DFT results

- MoCoNiSi6 (space group I4mm): MACE-MPA-0 (machine-learned potential) cell volume per atom 13.8 A^3/atom
- C2HfSi(11-20) surface (space group P3m1), 8.3 Å thick layer: PBE surface formation energy 1.46 J/m2
- hexagonal diamond silicon(0001) surface (space group P6_3/mmc), H-capped slab of thickness 9.5 Å: HSE06@PBE calculated bandgap 1.49 eV; vs observed: bulk Si (4-layer polytype, P63/mmc): band gap 1.2 eV (optical transmission)
- BrKO3(11-20) surface (space group R3m), 11.8 Å thick layer: r²SCAN ionization energy 6.75 eV
- O6Pb2TaTi (space group P4/mmm), Ti_i^{×} defect, 30-atom cell, μ_i = μ_i(pure element): r²SCAN formation energy 2.71 eV
- ordered W0.25Mo0.75SeS0.5Te0.5 (space group Pm): LDA (remark: doubtful: it includes the strain energy of another functional's geometry) formation energy referenced to the Pm phases of WMo3Se6Te2 and WMo3S6Te2 -0.587 meV atom⁻¹
- moganite (SiO2) (space group C2/c), (001) surface, 3.4 Å film: PBEsol ionization energy 8.41 eV; vs observed: SiO2 (amorphous): ionisation energy 9.4 eV
- barium hexaboride (BaB6) (space group R-3m), O_i^{×} defect, 28-atom simulation cell, +3% equibiaxial strain parallel to (111): B3LYP calculated largest spacing between adjacent energy levels near the Fermi level 0.985 eV, calculated E_LUMO − E_HOMO 0.985 eV
- Sn2S3Se (space group P21/m), sheet, 2 layers: HSE06@PBE calculated bandgap 1.76 eV
- CaH6OsSr(110) surface (space group F-43m), 10.4 Å thick layer: SCAN CBM depth below vacuum 1.80 eV
- BiNa(101) surface (space group P4/mmm), 8.5 Å thick layer: r2SCAN+rVV10 (remark: doubtful: it includes the strain energy of another functional's geometry) surface formation energy 0.42 J/m2
- BiSbTe3 (space group R3m), atomically thin sheet, 1 monolayer: PBE+D3(BJ) orientationally averaged effective hole mass (harmonic average) 0.357 m_0
- ordered CsCd0.5Hg0.5Cl3 (space group Fm-3m): PET-OMat-S (machine-learned potential) heat of formation -1.49 eV per atom
- dicesium trisulfide (Cs2S3) (space group Cmc2_1), As_S defect (7-fold site), 5.56% As doping: PBEsol total magnetic moment per cell 1 Bohr magnetons, maximum local spin moment 0.210 Bohr magnetons
- Hf2Ti4C3N3 (space group P1), P substituting for C (site 3 of 3), 1 in 6: PBEsol D(E) averaged from about 0.4 eV below to about 0.4 eV above E_F 0.330 states/eV per atom
- AgAl2F8Tl (space group I4/mmm): PBEsol average high-frequency dielectric constant 2.751, static refractive index n(0) averaged over directions 1.659
- ordered Hf0.5Zr0.5Se2 (space group C2/m), atomically thin sheet, 1 monolayer: PBE ionization energy 5.48 eV
- TaRe (space group Cmmm): PBEsol D(E) averaged from about 0.2 eV below to about 0.2 eV above E_F 0.514 states/eV per atom, average v_F 7.047 10⁵ m/s
- MoS3TeTi (space group P3m1), Sb_S defect (site 1 of 3), 16.7% Sb doping: PBEsol (remark: doubtful) D(E) averaged from about 0.4 eV below to about 0.4 eV above E_F 0.655 states/eV per atom, spin polarization P close to the Fermi level 2.62 %
- Al3GaN6Sc2 (space group Amm2), C_N defect (site 4 of 6), substituted fraction x = 1/12: PBEsol substitutional energy 4.13 eV
- KNi2Se2 (space group I4/mmm), Al_Ni defect, substituted fraction x = 1/10: r²SCAN D(E) averaged from about 0.4 eV below to about 0.4 eV above E_F 0.911 states/eV per atom
- half-Heusler TiPtGe (space group F-43m), neutral Pt vacancy, 24-atom cell: HSE06 calculated largest spacing between adjacent energy levels near the Fermi level 0.933 eV, calculated E_LUMO − E_HOMO 0.933 eV
- ThCr2Si2-type As2LaPd2: LDA D(E) averaged from about 0.2 eV below to about 0.2 eV above E_F 0.313 states/eV per atom
- Cd3ZnO4 (space group C2/m), (010) surface, 4.9 Å film: MACE-MPA-0 (machine-learned potential) surface formation energy 1.13 J/m2
- Pd3Sb4 (space group C2/m): WC D(E) averaged from about 0.4 eV below to about 0.4 eV above E_F 0.447 states/eV per atom
- N5Sc4Y(100) surface (space group C2/m), 4.7 Å thick layer: PBE mean nearest-neighbour (NN) spacing 2.035 Å, z_max − z_min of the slab's atomic positions 3.270 Å, shortest nearest-neighbor distance 1.992 Å
- Si2GeO6 (space group C2), neutral H interstitial, 36-atom cell: PBEsol maximum host-atom displacement 0.552 Å
- Mg2ZnO3 (space group P-3m1), Cu substituting for Zn, 1 in 9: r²SCAN total magnetic moment per cell 1 Bohr magnetons, maximum local spin moment 0.666 Bohr magnetons
- SnGe3 (space group I-42d): MACE-MPA-0 (machine-learned potential) (remark: doubtful: the cell and its end members may not have kept one structure) mixing energy relative to Sn and Ge in the I41/amd structure 2.299 meV atom⁻¹
- WSSe (space group P-3m1): LDA cell volume per atom 18.3 A^3/atom
- S4SnZr, atomically thin sheet: r²SCAN unit-cell parameter a 3.669 Å, lattice parameter b 6.443 Å, mean nearest-neighbour (NN) spacing 2.560 Å, vertical distance between the top and bottom atoms 2.906 Å, Zr–neighbour distance averaged over the 6 closest atoms 2.583 Å
- Al4CuRu (space group P4/mmm): MACE-MPA-0 (machine-learned potential) bulk elastic modulus 118 GPa